With DFT (LDA), we obtain for a free-standing 2D crystal of Al5GaTe2Se4 a computed Eg of 1.8 eV.

Calculations on CaMgO4 (P21/c) with DFT-r2SCAN yield a computed Eg of 4.1 eV.

With WC, we obtain for the neutral Pd vacancy (VPd) in potassium tetrachloropalladate(II) (K2PdCl4) (P4/mmm) (relative to the pure elements, supercell of 28 atoms) (remark: doubtful: it includes the strain energy of another functional's geometry) a defect formation enthalpy ΔHf of 3.5 eV.

With DFT-r2SCAN, we obtain for the neutral Sc vacancy (VSc) in ScInAlN3 (P3m1) (24 atoms/cell) a maximum local spin moment of 0.183 μ_B.

With PBE+D3(BJ), we obtain for a free-standing 2D crystal of LaYC2I2 (Cm) (1 monolayer) an average nearest-neighbor distance of 2.303 Å, a thickness excluding van der Waals radii of 7.186 Å, a lattice parameter a of 3.977 Å and a lattice parameter b of 7.389 Å.

With DFT-PBE, we obtain for Ag2ZnSiSe4 (I-4) a shear modulus (VRH average) of 17.32 GPa, a VRH Young's modulus of 46.72 GPa, a second-order elastic constant C11 of 69.86 GPa, a second-order elastic constant C12 of 44.11 GPa and a second-order elastic constant C13 of 43.66 GPa.

With DFT-PBE, we obtain for CaCdSn2O6 (R3) an atomic volume of 14 Å³/atom.

With BLYP, we obtain for a Bi substitutional on Cd (BiCd) in cadmium chromium sulfide (CdCr2S4) (I4_1/amd) (1 out of 4) (remark: doubtful: it includes the strain energy of another functional's geometry) a substitutional energy of 2.4 eV.

With WC, we obtain for the (100) surface of InBi (P4/nmm) (12.2 Å film) (remark: doubtful) an average DOS within approximately ±0.2 eV of the Fermi level of 0.484 states/eV per atom.

Calculations on Mo substituting for Zr (site 2 of 2) in Zr2VCoH6 (Amm2) (1 in 6) with DFT-PBE yield a lattice parameter a of 4.470 Å, a lattice parameter b of 3.538 Å, a c of 10.34 Å, a ⟨d⟩ from the doped site to its 9 NNs of 2.122 Å and a volume change per atom of -2.514 %.

Calculations on Pt2Si (P-62m) with DFT-PBE yield an atomic volume of 15 Å³/atom. In experiments on Pt2Si (I4/mmm), the volume is 15.49 Å³/atom (diffraction).

Calculations on a free-standing 2D crystal of Hf3S5Se with SCAN yield an electron affinity (EA) of 5.0 eV.

With DFT-PBEsol, we obtain for the neutral Na vacancy (VNa) in sodium metathioborate (NaBS2) (P2_1/c) (32 atoms/cell) an avg. 1NN radial relaxation around the defect (+ outward, − inward) of 0.058 Å and a largest host-atom relaxation distance of 0.572 Å.

Calculations on a (1 1 0)-oriented half-Heusler ScAuSn surface (4.5 Å slab) with DFT-HSE06 (remark: doubtful: the step to a band edge, which was taken from another method's bands, may not hold here) yield an ionization energy of 4.2 eV.

Calculations on a (11-20)-oriented Mg4SiGe surface (R-3m) (11.2 Å slab) with DFT-HSE06 yield an electron affinity (EA) of 3.6 eV.

Calculations on a (11-20) surface slab of zirconium diboride (ZrB2) (~8 Å thick, outermost Zr replaced by Ti) with rev-vdW-DF2 yield a work function of 4.8 eV.

With DFT-PBEsol, we obtain for Zr substituting for Hf in HfTi2N3 (P-3m1) (16.7% Zr) (remark: doubtful: the k-mesh, or the interpolation on it, may be too coarse) an average DOS within approximately ±0.4 eV of the Fermi level of 0.377 states/eV per atom.

With DFT (LDA), we obtain for RuNiAl2 (P4/mmm) an average DOS within approximately ±0.2 eV of the Fermi level of 0.349 states/eV per atom and a mean magnitude of the group velocity on the Fermi surface of 5.369 10⁵ m/s.

With DFT-HSE06, we obtain for a (10-10)-oriented wurtzite cadmium telluride surface (16.2 Å slab) a computed smallest valence-to-conduction band gap at the same k-point of 1.852 eV. When CdTe (P63mc) is measured, the band gap is 1.47 eV (film, UV-Vis absorption).

With DFT (LDA), we obtain for a (0001)-oriented KMo3S3 surface (P6_3/m) (4.4 Å slab) an average nearest-neighbor distance of 2.480 Å, a distance between the top and bottom atomic planes of the slab of 2.108 Å and a shortest nearest-neighbor distance of 2.382 Å.

Calculations on W3MoS4Te3Se (Pm) with rev-vdW-DF2 yield an atomic volume of 21 Å³/atom.

Calculations on the (010) surface of Ni2GeSi (P21/m) (6.7 Å film) with DFT (LDA) (remark: doubtful: it includes the strain energy of another functional's geometry) yield a surface energy σ of 2.2 J m-2.

Calculations on a (0 0 1)-oriented W2MoSi6 surface (C222) (19.9 Å slab) with DFT-PBEsol (remark: doubtful: it includes the strain energy of another functional's geometry) yield a surface energy σ of 2.3 J m-2.

With DFT-PBE, we obtain for magnesium hafnate (MgHfO3) (R-3) a B0 of 150 GPa.